Computed values

rVV10 gives SeTe (C2) a cell volume per atom of 31 A^3/atom.

PBEsol predicts that NaCl-type aluminum antimonide has a cell volume per atom of 23 A^3/atom. When AlSb (F-43m) is measured, the volume is 28.86 Å³/atom (diffraction).